Q: What does LDA give for a (110)-oriented surface of AgAl₃ intermetallic (#13) (14.3 Å slab)?
A: The work function is 4.43 eV.

Q: What does r²SCAN give for the (11-20) surface of Li4CdP2 (R-3m) (6.6 Å film)?
A: The electron affinity is 3.21 eV.

Task: estimate the HSE06@PBE result for an atomically thin sheet of 3R-moly disulfide (4 layers thick) (remark: doubtful).
Answer: ionization energy 5.22 eV
Experimentally, MoS2 (2H monolayer, P63/mmc) has an ionisation energy of 6.02 eV (monolayer, UPS).

Q: What does GGA-PBE give for an In_{Ga}⁰ center (site 1 of 2) in ordered In₀.₅Ga₀.₅As (#160) (32-site supercell)?
A: The calculated gap between filled and empty levels is 0.000 eV.